Simulation summary

A Sb-for-Cu substitution in Ba2CuO3 in Immm, orthorhombic (site fraction 1/5) was studied in r2SCAN meta-GGA, where its cell parameter a equals 3.815 Å, its b-axis lattice constant equals 4.245 Å, its unit-cell parameter c equals 13.06 Å, its average of the 4 shortest interatomic distances from the doping site equals 2.048 Å and its ΔV_atom/V_atom equals 3.540 %.
An O-for-C substitution (site 1 of 3) in Ti3MoC3N in R3m, rhombohedral (site fraction 1/12) was studied in r2SCAN meta-GGA, where its cell parameter a equals 3.042 Å, its unit-cell parameter c equals 30.02 Å, its average of the 6 shortest interatomic distances from the doping site equals 2.267 Å and its ΔV_atom/V_atom equals 0.252 %.
Ni2SnTe2 in P6_3/mmc, hexagonal was studied in r2SCAN+D3(BJ), where its cell parameter a equals 3.862 Å, its unit-cell parameter c equals 15.79 Å, its calculated density equals 7.999 g/cm³, its average distance from each atom to its closest neighbor equals 2.548 Å and its mean interlayer spacing ⟨d⟩ equals 7.895 Å.
Within DFT (PBEsol), In7As5Sb2 in C2/m is found to have a cell parameter a of 7.021 Å, a b-axis lattice constant of 28.84 Å and a unit-cell parameter c of 4.042 Å.
Ca2Pt2In in C2/c was studied in r2SCAN meta-GGA, where its cell parameter a equals 10.11 Å, its b-axis lattice constant equals 5.687 Å, its unit-cell parameter c equals 8.138 Å, its calculated density equals 8.589 g/cm³, its average distance from each atom to its closest neighbor equals 2.803 Å and its conventional-cell β equals 104.6 deg. When Ca2Pt2In (C2/c) is measured, a = 10.043, b = 5.689, c = 8.131 Å (X-ray powder and single-crystal diffraction, on the paper's own axes).
HfTi5N4O6 in Cm was studied in HSE06 hybrid DFT, where its cell parameter a equals 9.912 Å, its b-axis lattice constant equals 3.854 Å and its unit-cell parameter c equals 9.858 Å.
Within r2SCAN meta-GGA, Pb substituting for Sn in Ag2HgSnSe4 in Pmn21 (1 in 4) is found to have a cell parameter a of 8.502 Å, a b-axis lattice constant of 7.510 Å, a unit-cell parameter c of 7.112 Å, an average of the 4 shortest interatomic distances from the doping site of 2.675 Å and a ΔV_atom/V_atom of 0.710 %.
Within DFT (PBEsol), a (100)-oriented film of InGaN2 (approximately 8 Å in thickness, {11-20}-oriented with respect to the parent hexagonal axes) is found to have a cell parameter a of 5.467 Å, a b-axis lattice constant of 11.65 Å, an average distance from each atom to its closest neighbor of 1.965 Å and a z_max − z_min of the atomic positions of 6.771 Å.
HfWO5 in Pm, monoclinic was studied in r2SCAN meta-GGA, where its cell parameter a equals 6.405 Å, its b-axis lattice constant equals 3.775 Å, its unit-cell parameter c equals 7.418 Å, its calculated density equals 8.193 g/cm³, its average distance from each atom to its closest neighbor equals 1.892 Å and its conventional-cell β equals 91.49 deg.
Within r2SCAN meta-GGA, a Zn-for-Ag substitution (next to 8 Ag and 4 Cu) in Ag4Cu in I4/mmm, tetragonal (site fraction 1/20) is found to have a cell parameter a of 2.853 Å, a unit-cell parameter c of 19.64 Å, an average of the 12 shortest interatomic distances from the doping site of 2.774 Å and a ΔV_atom/V_atom of -0.736 %.
Sc substituting for Hf (3-fold site) in Cr2Hf2C3 in R3m (25% Sc) was studied in DFT (PBEsol) (remark: doubtful), where its cell parameter a equals 3.142 Å, its unit-cell parameter c equals 27.72 Å, its average of the 3 shortest interatomic distances from the doping site equals 2.193 Å and its ΔV_atom/V_atom equals 0.389 %.
A Zn-for-In substitution in AgInSiSe4 in I-4, tetragonal (site fraction 1/5) was studied in r2SCAN meta-GGA, where its cell parameter a equals 5.814 Å, its unit-cell parameter c equals 10.67 Å, its average of the 4 shortest interatomic distances from the doping site equals 2.478 Å and its ΔV_atom/V_atom equals -1.162 %.
P substituting for S in a sheet of HfS2 (1 in 24) was studied in r2SCAN meta-GGA, where its cell parameter a equals 3.639 Å, its z_max − z_min of the atomic positions equals 2.970 Å, its average of the 3 shortest interatomic distances from the doping site equals 2.549 Å and its relative change in area per atom equals -0.516 %.
Within r2SCAN meta-GGA, an Al-for-Ga substitution in La3Ga in P6_3/mmc, hexagonal (site fraction 1/6) is found to have a cell parameter a of 7.232 Å, a unit-cell parameter c of 5.333 Å, an average of the 12 shortest interatomic distances from the doping site of 3.420 Å and a ΔV_atom/V_atom of 0.574 %.
Within DFT (PBEsol), CoPdMnNi in C2/m, monoclinic is found to have a cell parameter a of 4.426 Å, a b-axis lattice constant of 2.553 Å, a unit-cell parameter c of 16.52 Å, a calculated density of 9.969 g/cm³, an average distance from each atom to its closest neighbor of 2.461 Å and a mean bond length at the Co site for 12-fold coordination of 2.492 Å.
Within r2SCAN meta-GGA, Sb substituting for Cd in CdSnZn2Te4 in I-4 (1 in 4) is found to have a cell parameter a of 6.726 Å, a unit-cell parameter c of 12.10 Å, an average of the 4 shortest interatomic distances from the doping site of 3.017 Å and a ΔV_atom/V_atom of 0.499 %.
Within r2SCAN meta-GGA, an As-for-C substitution (site 4 of 7) in GeSi7C7Sn in R3m, rhombohedral (14.3% As-doped) is found to have a cell parameter a of 3.265 Å, a unit-cell parameter c of 68.07 Å, an average of the 4 shortest interatomic distances from the doping site of 2.314 Å and a ΔV_atom/V_atom of 9.191 %.
Within r2SCAN meta-GGA, a Ga-for-Si substitution (next to 2 Ge and 2 Si) in SnGe3Si6 in I-4m2, tetragonal (site fraction 1/30) is found to have a cell parameter a of 3.966 Å, a unit-cell parameter c of 28.25 Å, an average of the 4 shortest interatomic distances from the doping site of 2.424 Å and a ΔV_atom/V_atom of 0.280 %.
Within r2SCAN meta-GGA, Sr3Ti2RuO9 in Cmmm, orthorhombic is found to have a cell parameter a of 5.531 Å, a b-axis lattice constant of 16.60 Å and a unit-cell parameter c of 3.918 Å.
Within r2SCAN meta-GGA, SrPtZn in P63/mmc is found to have a cell parameter a of 4.350 Å, a unit-cell parameter c of 8.654 Å, a calculated density of 8.149 g/cm³, an average distance from each atom to its closest neighbor of 2.780 Å and a minimum interatomic distance of 2.512 Å.
Within r2SCAN meta-GGA, In substituting for Zn in Mg2ZnAs2 in P3m1 (1 in 6) is found to have a cell parameter a of 4.183 Å, a unit-cell parameter c of 6.764 Å, an average of the 7 shortest interatomic distances from the doping site of 2.912 Å and a ΔV_atom/V_atom of 2.704 %.
Within r2SCAN meta-GGA, Sc3Ni7P4 in C2/m, monoclinic is found to have a cell parameter a of 13.90 Å, a b-axis lattice constant of 3.651 Å and a unit-cell parameter c of 8.548 Å.
A N-for-O substitution in KRhO2 in R-3m, rhombohedral (25% N-doped) was studied in HSE06 hybrid DFT, where its cell parameter a equals 3.180 Å, its unit-cell parameter c equals 17.34 Å, its average of the 3 shortest interatomic distances from the doping site equals 1.984 Å and its ΔV_atom/V_atom equals 0.968 %.
Within r2SCAN meta-GGA, a Bi-for-Hg substitution in Cd2HgZnTe4 in Pm, monoclinic (site fraction 1/4) is found to have a cell parameter a of 7.567 Å, a b-axis lattice constant of 4.564 Å, a unit-cell parameter c of 7.955 Å, an average of the 4 shortest interatomic distances from the doping site of 3.083 Å and a ΔV_atom/V_atom of 2.415 %.